First-principles data

When NaO (P-62m) is measured, the volume is 12.48 Å³/atom (diffraction).
Q: What does HSE06 give for NaO (P6₃/mmc)?
A: The volume is 12.5 Å³ per atom.

Q: What does PBEsol give for K₂NaNbO₈ (I-42m)?
A: The volume is 13.9 Å³ per atom.

Task: estimate the PBEsol result for Sr3Be3Sb2AsH3 (R3).
Answer: formation energy -0.68 eV/atom

Q: What does HSE06 give for ordered In₀.₂₅Al₀.₇₅Sb (Amm2)?
A: The calculated band gap is 1.46 eV.

Task: estimate the r²SCAN+rVV10 result for ordered Hf₀.₅Zr₁.₅Ni (P4mm).
Answer: DOS near EF (about ±0.2 eV) 0.812 states/eV per atom

Q: What does rev-vdW-DF2 give for PtRuNi2Si2 (P4mm)?
A: The volume is 12.5 Å³ per atom.

Q: What does LDA+U give for AuIrO₂ (P6₃/mmc) (remark: doubtful)?
A: The average high-frequency dielectric constant is 13.15 and the static refractive index n(0) averaged over directions is 3.627.

Q: What does HSE06 give for VMo (P4/nmm) (4 + 4 superlattice)?
A: The DOS near EF (about ±0.4 eV) is 0.656 states/eV per atom.

Task: estimate the r²SCAN-L result for L21 MgSnNi₂.
Answer: DOS near EF (about ±0.2 eV) 0.509 states/eV per atom and ⟨vF⟩ 6.380 10⁵ m/s

Q: What does HSE06 give for Pb₈Si₇C (R3m)?
A: The calculated band gap is 0.00 eV.

Task: estimate the r²SCAN+rVV10 result for Hf₂VS₃Se₃ (P3m1) (on the lattice of Hf2SnS3Se3) (remark: without LO-TO splitting).
Answer: highest-frequency Γ mode without LO–TO splitting 308 cm⁻¹

Q: What does LDA give for SnBi₄S₇ (P-3m1)?
A: The calculated band gap is 0.29 eV.

Task: estimate the PBEsol result for ordered Mg₀.₈Hg₀.₂O (I4/m) (remark: doubtful).
Answer: hole eff. mass (directional harmonic avg.) 1.824 m0

In experiments on GaS (3R rhombohedral R-3m), the highest zone-centre phonon is 362 cm⁻¹ (film, Raman).
Q: What does r²SCAN+D3(BJ) give for GaS (R-3m) (-0.5% uniaxial strain along [0001]) (remark: without LO-TO splitting)?
A: The highest-frequency Γ mode without LO–TO splitting is 370 cm⁻¹.

Task: estimate the optPBE-vdW result for GaScSeTe₂ (R-3m).
Answer: DOS near EF (about ±0.2 eV) 0.456 states/eV per atom

Q: What does HSE06 give for ordered Ba₀.₅Sr₀.₅CaSi (Pmn2₁)?
A: The density is 3.144 g/cc, the average nearest-neighbor distance is 3.163 Å, the lattice parameter along the a axis is 5.000 Å, the cell parameter along the b axis is 8.321 Å, the c is 9.172 Å and the average nearest-neighbor distance at the 9-coordinate Si site is 3.342 Å.